Formula; Symmetry; System; Functional; Result; lab value
Ge2Sc2Te5; P-3m1; -; rev-vdW-DF2; "density 5.646 g/cm³; mean distance to the nearest neighbour 2.917 Å; lattice constant a 4.170 Å; lattice constant c 17.05 Å; mean distance from the Sc site to its 6 nearest neighbours 2.953 Å"; -
VMo2N3; P-6m2; -; DFT (PBEsol); "density 8.373 g/cm³; mean distance to the nearest neighbour 2.117 Å; lattice constant a 2.809 Å; lattice constant c 8.265 Å; mean distance from the Mo site to its 6 nearest neighbours 2.150 Å"; -
TiAg; Pm-3m; -; DFT (PBE); "density 7.311 g/cm³; mean distance to the nearest neighbour 2.843 Å; lattice constant a 3.283 Å; mean distance from the Ti site to its 8 nearest neighbours 2.843 Å"; -
GaBNSb; R3m; -; rVV10; "density 5.666 g/cm³; mean distance to the nearest neighbour 1.871 Å; lattice constant a 3.531 Å; lattice constant c 17.61 Å; mean distance from the B site to its first shell of neighbours 1.541 Å"; -
ZrVN2; Pmmn; -; DFT (PBE); "density 6.836 g/cm³; mean distance to the nearest neighbour 2.147 Å; lattice constant a 3.008 Å; lattice constant b 5.342 Å; lattice constant c 5.145 Å; mean distance from the V site to its 6 nearest neighbours 2.120 Å"; -
HfZrSiO6; P3m1; -; DFT (PBE); "density 7.165 g/cm³; mean distance to the nearest neighbour 2.008 Å; lattice constant a 3.586 Å; lattice constant c 8.193 Å; mean distance from the Si site to its 8 nearest neighbours 2.040 Å"; -
ZrTe; P-6m2; -; DFT (PBEsol); "density 7.842 g/cm³; mean distance to the nearest neighbour 2.887 Å; lattice constant a 3.730 Å; lattice constant c 3.845 Å; shortest distance from Zr to another atom 2.887 Å"; a = 3.763, c = 3.862 Å (diffraction)
PbGe; R-3m; -; DFT-LDA; "density 8.941 g/cm³; mean distance to the nearest neighbour 2.646 Å; lattice constant a 3.427 Å; lattice constant c 30.66 Å; mean distance from the Pb site to its 4 nearest neighbours 3.274 Å"; -
In2ScAlAs4; P3m1; -; DFT (PBEsol); "density 4.662 g/cm³; mean distance to the nearest neighbour 2.562 Å; lattice constant a 4.224 Å; lattice constant c 13.86 Å; mean distance from the Sc site to its 4 nearest neighbours 2.607 Å"; -
AlSbO4; P63mc; -; DFT (PBE); "density 2.441 g/cm³; mean distance to the nearest neighbour 1.767 Å; lattice constant a 5.894 Å; lattice constant c 9.621 Å; mean distance from the Sb site to its 4 nearest neighbours 1.860 Å"; -
ErCuSn; F-43m; -; DFT (PBEsol); "density 8.874 g/cm³; mean distance to the nearest neighbour 2.769 Å; lattice constant a 6.396 Å; mean distance from the Cu site to its 8 nearest neighbours 2.769 Å"; -
TiWCo6; P4/mmm; -; DFT (PBE); "density 10.58 g/cm³; mean distance to the nearest neighbour 2.523 Å; lattice constant a 3.583 Å; lattice constant c 7.154 Å; mean distance from the W site to its 12 nearest neighbours 2.524 Å"; -
Sr2RuTaO6; P4/mmm; -; DFT (PBEsol); "density 7.305 g/cm³; mean distance to the nearest neighbour 2.113 Å; lattice constant a 3.986 Å; lattice constant c 7.916 Å; mean distance from the Ta site to its 6 nearest neighbours 1.978 Å"; -
NbTaCSi; R3m; -; DFT (PBE); "density 9.168 g/cm³; mean distance to the nearest neighbour 2.326 Å; lattice constant a 3.162 Å; lattice constant c 19.70 Å; mean distance from the Nb site to its 3 nearest neighbours 2.184 Å"; -
Fe4Co3Ni; P4/mmm; P4/mmm order with 50% unlike pairs; DFT (PBE); "density 8.288 g/cm³; mean distance to the nearest neighbour 2.459 Å"; -
Ba2EuSi6; P-3m1; -; DFT (PBEsol); "density 4.784 g/cm³; mean distance to the nearest neighbour 2.655 Å; lattice constant a 4.032 Å; lattice constant c 14.67 Å; mean distance from the Eu site to its 6 nearest neighbours 3.022 Å"; -